| Formula | Symmetry | Case | Functional | Remark | Result | measured |
|---|---|---|---|---|---|---|
| HfSeH₂ | No. 166 | two-dimensional crystal, 2 layers | r2SCAN+D3(BJ) | - | IP 5.78 eV | - |
| AuCs₃O | No. 194 | - | GGA-PBEsol | - | mean atomic volume 35.6 Å3/atom | volume = 37.49 Å³/atom (diffraction) |
| Sc4RuPd3 | P4/mmm | (110) surface, 11.3 Å film | r²SCAN | - | mean distance to the closest neighbouring atom 2.735 Å; slab thickness between the outermost nuclei 9.276 Å; closest atom–atom distance 2.613 Å | - |
| Ga₇InAs₂Sb₆ | No. 1 | neutral Sb-site vacancy (site 1 of 6), 32-atom cell, from the pure elements | PET-OMat-S (machine-learned potential) | - | E_form 2.42 eV | - |
| Lu₂Si₂O₇ | No. 12 | - | GAM | - | theoretical largest gap near EF 4.833 eV; theoretical occupied-unoccupied gap 4.833 eV | optical gap = 7.15 eV (10 K, exciton peak in synchrotron VUV luminescence excitation) |
| GaAl₅P₅As | No. 1 | - | PET-OMAD-S (machine-learned potential) | - | incompressibility 79 GPa | - |
| NiPt₃La₃ | No. 44 | (1 0 0) surface plane, 8.1 Å film | GGA-PBEsol | - | surface energy per unit area 1.17 J/m² | - |
| Ni₃Pd₃FeMn | No. 99 | Ag replacing Mn, 1 in 4 | GGA-PBEsol | - | substitution energy 0.77 eV | - |
| RbK2Nb3O9 | P3m1 | - | SevenNet-0+D3(BJ) (machine-learned potential) | - | formation energy -2.51 eV per atom | - |
| PtNiZn3 | C2/c | - | vdW-DF-cx | - | density of states N(E) averaged over approximately EF ± 0.2 eV 0.296 states/eV per atom | - |
| L12 TaIr3 | Pm-3m | (311) surface, 7.0 Å film | GGA-PBEsol | - | density of states N(E) averaged over approximately EF ± 0.2 eV 0.949 states/eV per atom | - |
| CdCu₂GeSe₂Te₂ | No. 5 | - | GGA-PBEsol | - | theoretical occupied-unoccupied gap 0.018 eV | - |
| AuLaAs | No. 156 | (112̄0) surface plane, 8.8 Å film | r²SCAN | - | work function Φ 4.15 eV | - |
| V3S2 | - | Ti substituting for V (13-fold site) in a sheet, 6.67% Ti | LDA | - | density of states N(E) averaged over approximately EF ± 0.4 eV 0.748 states/eV per atom | - |
| La₆AsS₅ | No. 12 | - | MVS | - | density of states N(E) averaged over approximately EF ± 0.4 eV 0.478 states/eV per atom | - |
| Zn₅PdMg₂ | No. 139 | neutral Mg-site vacancy, 32-atom cell, from the pure elements | MACE-MPA-0 (machine-learned potential) | - | E_form 0.96 eV | - |
| In2TeS | - | neutral Te vacancy in a sheet, 36-atom cell | r²SCAN | doubtful | CBM depth below vacuum 4.88 eV | - |
| Ga₂InP₂Sb | No. 8 | (0 1 0) surface plane, 4.1 Å film | GGA-PBEsol | - | IP 5.25 eV | - |
| Cd₃SbBr₃ | No. 6 | Ga replacing Cd (site 1 of 3), 1 in 12 | r²SCAN | - | average distance from the dopant site to its 4 nearest neighbors 3.058 Å; ΔV/V (per-atom volumes) -1.147 % | - |
| Ag3SF2 | C2/m | Br substituting for S, 1 in 5 | MACE-MPA-0 (machine-learned potential) | doubtful: it relaxed to a cell whose proportions differ from the given one's by over 8% | substitution energy -0.57 eV | - |
| V₂MgO₆ | No. 12 | neutral Ne interstitial defect, 54-atom cell | r2SCANh | - | theoretical largest gap near EF 3.827 eV; theoretical occupied-unoccupied gap 3.827 eV | - |
| Al₃NiMn₂ | No. 123 | (1 1 0) surface plane, 7.8 Å film | LDA | doubtful: it includes the strain energy of another functional's geometry | surface energy per unit area 2.43 J/m² | - |
| GaNiZr₄ | No. 97 | (1 0 0) surface plane, 10.0 Å film | HSE06 | - | theoretical band gap Eg 0.00 eV | - |
| Al₂Ga₃BAs₆ | No. 5 | - | HSE06 | - | formation energy -0.38 eV per atom | - |
| In₃Cu | No. 11 | (0 1 0) surface plane, 11.8 Å film | BEEF-vdW | - | theoretical band gap Eg 0.00 eV | - |
| Cu₃Pt | No. 221 | Lu replacing Pt, 1 in 8 | vdW-DF2 | - | density of states N(E) averaged over approximately EF ± 0.4 eV 0.368 states/eV per atom | - |
| Ni₇TaAs₂ | No. 139 | neutral Ta on the Ni site (12-fold site), 50-atom cell | GGA-PBEsol | - | density of states N(E) averaged over approximately EF ± 0.4 eV 0.614 states/eV per atom | - |
| Pb₅SSe₂Te₂ | No. 44 | - | SG4 | doubtful: it includes the strain energy of another functional's geometry | formation energy -0.41 eV per atom | - |
| Ni₄MoTiSi₉ | No. 8 | neutral Ni self-interstitial, 45-atom cell, from the pure elements | SevenNet-0 (machine-learned potential) | - | E_form -0.58 eV | - |
| Bi₂As₂Se₃O₄ | No. 38 | - | r2SCAN0 | - | theoretical band gap Eg 1.41 eV | - |
| Ba2OsBiO6 | R-3 | S substituting for O, 1 in 18 | GGA-PBEsol | not the ground state | largest local spin magnetic moment μ_spin 1.496 μB | - |
| perovskite VYbO₃ | - | - | GGA-PBEsol | - | lattice parameter a 5.456 Å; lattice parameter b 7.467 Å; length of lattice vector c 5.197 Å; density 8.533 g/cm³; mean distance to the closest neighbouring atom 2.006 Å; closest atom–atom distance 1.932 Å | a = 5.566, b = 7.545, c = 5.232 Å (diffraction, on the paper's own axes) |